Simulation summary

1. SrC₂O₂N₂ (space group P2₁/c, #14): r2SCAN+rVV10 volume 11.7 Å³ per atom
2. KUVO₆ (space group Cmme, #67): r2SCANh volume 19.7 Å³ per atom [measured: KUVO6 (P21/c): volume = 15.65 Å³/atom (diffraction)]
3. ScPt₂ (space group Fd3̄m, #227): r2SCAN volume 17.4 Å³ per atom
4. LiLaGe (space group Pnma): HSE06 volume 23.2 Å³ per atom
5. VGa3 (space group C2/m): r2SCAN volume 15.1 Å³ per atom
6. Rb₃Cu₃P₂ (space group R3̄m, #166): r2SCAN volume 25.7 Å³ per atom
7. K₂MgTiSe₄ (space group Fddd, #70): PBE volume 32.8 Å³ per atom
8. GdAu₂ (space group Cmcm, #63): r2SCAN volume 21.8 Å³ per atom
9. Li₆Ni₅Al₈O₂₀ (space group Cm, #8): r2SCAN+U volume 8.5 Å³ per atom
10. La2GaGe2 (space group Cmcm): LDA volume 23.5 Å³ per atom
11. Ni₂CrO₅ (space group I4₁/amd, #141): r2SCAN+U+rVV10 volume 11.5 Å³ per atom
12. Cd₂Si₂SbAs₃ (space group C2, #5): r2SCAN+rVV10 volume 25.1 Å³ per atom
13. PH2Cl2 (space group R3m): r2SCAN+D4 volume 20.8 Å³ per atom
14. Rb₂Y₂SnSe₅ (space group P2₁/m, #11): r2SCAN+rVV10 volume 31.8 Å³ per atom
15. Sr₃(BO₃)P (space group P6₃/mmc, #194): r2SCAN volume 19.1 Å³ per atom [measured: volume = 19.02 Å³/atom (diffraction)]
16. Sc₂Mn₃Al (space group P6₃/mmc, #194): r2SCAN volume 17.3 Å³ per atom
17. B₂Se₃Cl₃ (space group P6/m, #175): r2SCAN+rVV10 volume 28.9 Å³ per atom
18. Na₂Mn₂BiAs (space group P4mm, #99): r2SCAN+rVV10 volume 22.9 Å³ per atom
19. Mn₃In₂O₈ (space group C2, #5): PBE volume 11.6 Å³ per atom
20. ReO3-type ScF₃: r2SCAN+rVV10 volume 16.3 Å³ per atom [measured: volume = 16.15 Å³/atom (300 K, diffraction)]
21. In(OH)₂F (space group Cc, #9): r2SCAN+rVV10 volume 10.2 Å³ per atom
22. RaSrI₄ (space group P2₁2₁2₁, #19): HSEsol volume 44.6 Å³ per atom
23. CeCl2F (space group C2/c): r2SCAN volume 23.4 Å³ per atom
24. NaPF₆ (space group R3̄, #148): r2SCAN0 volume 12.7 Å³ per atom [measured: NaPF6 (Fm-3m): volume = 13.79 Å³/atom (diffraction)]
25. Cs₂IrF₆ (space group P3̄m1, #164): PBE volume 20.3 Å³ per atom [measured: volume = 18.78 Å³/atom (296 K, diffraction)]
26. NbRuPd2 (space group P4/mmm): r2SCAN volume 15.0 Å³ per atom
27. La2TeI2 (space group R-3m): r2SCAN+D4 volume 39.3 Å³ per atom
28. OsSbAs (space group Pmn2₁, #31): r2SCAN volume 19.3 Å³ per atom
29. Ba₂BiScO₆ (space group R3̄, #148), non-spin-polarized: PBE volume 15.1 Å³ per atom
30. Ca₃Ni₄Si₈ (space group I4/mmm, #139): PBE volume 16.2 Å³ per atom
31. WOs₂ (space group Cmcm, #63): PBE volume 14.9 Å³ per atom
32. Cs₂TlMnF₆ (space group Fm3̄m, #225): PBE volume 20.6 Å³ per atom